DFT results

When CoNbSe4 in P-6m2 (-1.5% biaxial strain in the (0001) plane) is calculated with r2SCAN, the density of states within about 0.2 eV of the Fermi level is 0.692 states/eV per atom.

We ran optB88-vdW on intermetallic Fe₂Pt₃ in R3̄m, No. 166 ((0001)-plane biaxial strain: -0.5%) and found that its density of states within about 0.2 eV of the Fermi level is 1.056 states/eV per atom, its spin polarisation near the Fermi level is -8.27 % and its largest spin moment on one atom is 2.636 μB.

We ran PBE on B1 C2 Tl2 in I4/mmm, No. 139 and found that its density of states within about 0.2 eV of the Fermi level is 0.357 states/eV per atom.

When B2 CuZn ((110)-plane biaxial strain: -2.4%) is calculated with PBEsol, the density of states within about 0.2 eV of the Fermi level is 0.240 states/eV per atom, the mean Fermi velocity is 13.11 10⁵ m/s, the energy relative to the unstrained cell is 12.02 meV/atom and the mean in-plane stress, positive in tension is -7.132 GPa.

When intermetallic CoAl₄ in R3̄m, No. 166 is calculated with PBEsol, the density of states within about 0.2 eV of the Fermi level is 0.488 states/eV per atom, the spin polarisation near the Fermi level is -19.13 % and the largest spin moment on one atom is 0.651 μB.

We ran PBEsol on the barium strontium mercury antimonide BaSrHgSb₂ in P3m1, No. 156 (remark: doubtful) and found that its density of states within about 0.2 eV of the Fermi level is 0.104 states/eV per atom.

When the palladium platinum telluride PdPtTe₂ in P3̄m1, No. 164 is calculated with PBE, the density of states within about 0.2 eV of the Fermi level is 0.546 states/eV per atom, the shear modulus (Hill average) is 20.96 GPa, the Young's modulus (Hill average) is 58.87 GPa, the elastic constant C11 is 134.9 GPa, the elastic constant C12 is 98.87 GPa and the elastic constant C13 is 78.79 GPa.

When intermetallic NbGa₂ in P6/mmm, No. 191 is calculated with revPBE, the density of states within about 0.2 eV of the Fermi level is 0.550 states/eV per atom and the mean Fermi velocity is 4.231 10⁵ m/s.

When TaNbCo4 in F-43m (-1% uniaxial strain along [001]) is calculated with PBEsol, the density of states within about 0.2 eV of the Fermi level is 1.506 states/eV per atom, the spin polarisation near the Fermi level is -7.40 %, the largest spin moment on one atom is 0.182 μB, the energy relative to the unstrained cell is 1.218 meV/atom and the uniaxial stress, positive in tension is -2.991 GPa.

When TiW in Cmmm is calculated with PW91, the density of states within about 0.2 eV of the Fermi level is 1.411 states/eV per atom and the mean Fermi velocity is 4.015 10⁵ m/s.

We ran PBEsol on Bi2 Ge1 Te4 in R3̄m, No. 166 (remark: doubtful) and found that its density of states within about 0.2 eV of the Fermi level is 0.279 states/eV per atom.

When C1 Ge2 Hf1 Si2 in P3m1, No. 156 is calculated with r2SCAN, the density of states within about 0.2 eV of the Fermi level is 0.368 states/eV per atom.

We ran PBE on the lithium hafnium cobalt phosphide Li₂HfCoP₂ in P4̄m2, No. 115 and found that its density of states within about 0.2 eV of the Fermi level is 0.342 states/eV per atom, its spin polarisation near the Fermi level is -63.77 % and its largest spin moment on one atom is 1.069 μB.

We ran PBE on Ni3Cu3Al2 in P-4m2 (-1.5% biaxial strain in the (110) plane) and found that its density of states within about 0.2 eV of the Fermi level is 0.344 states/eV per atom.

We ran LDA on the hafnium molybdenum sulfide HfMoS₄ in Pm, No. 6 (at the lattice parameters of WMoS₄) and found that its density of states within about 0.2 eV of the Fermi level is 0.508 states/eV per atom.

We ran PBEsol on Al1 Ga2 P1 Sb2 in P3m1, No. 156 ((0001)-plane biaxial strain: +2.25%) and found that its density of states within about 0.2 eV of the Fermi level is 0.062 states/eV per atom, its energy relative to the unstrained cell is 9.370 meV/atom and its mean in-plane stress, positive in tension is 2.549 GPa.

We ran PBEsol on C1 Li6 Se1 in P6̄m2, No. 187 (at a pressure of 12 GPa) and found that its density of states within about 0.2 eV of the Fermi level is 0.106 states/eV per atom.

When SiSn in R-3m is calculated with r2SCAN, the density of states within about 0.2 eV of the Fermi level is 0.196 states/eV per atom and the mean Fermi velocity is 4.463 10⁵ m/s.

When YNiO3 in R-3c is calculated with r2SCAN, the density of states within about 0.2 eV of the Fermi level is 0.360 states/eV per atom.

We ran LDA on intermetallic NiPt in R3̄m, No. 166 and found that its density of states within about 0.2 eV of the Fermi level is 1.643 states/eV per atom, its mean Fermi velocity is 3.092 10⁵ m/s, its spin polarisation near the Fermi level is -65.27 % and its largest spin moment on one atom is 0.759 μB. When Ni0.5Pt0.5 (alloy, Fm-3m) is measured, the ordered moment is 0.28 μB (for Ni, magnetic diffuse neutron scattering).

When Li2LaGa in Fm-3m is calculated with r2SCAN (remark: doubtful), the density of states within about 0.2 eV of the Fermi level is 0.246 states/eV per atom.

When PtSn4 in Ccce is calculated with PBEsol (remark: doubtful), the density of states within about 0.2 eV of the Fermi level is 0.345 states/eV per atom.

When the bismuth selenide BiSe₃ in R3m, No. 160 is calculated with r2SCAN, the density of states within about 0.2 eV of the Fermi level is 0.652 states/eV per atom and the mean Fermi velocity is 6.501 10⁵ m/s.

We ran SCAN on the molybdenum vanadium nitride MoVN₂ in Pmm2, No. 25 (at the lattice parameters of NbVN₂) and found that its density of states within about 0.2 eV of the Fermi level is 0.509 states/eV per atom and its mean Fermi velocity is 3.595 10⁵ m/s.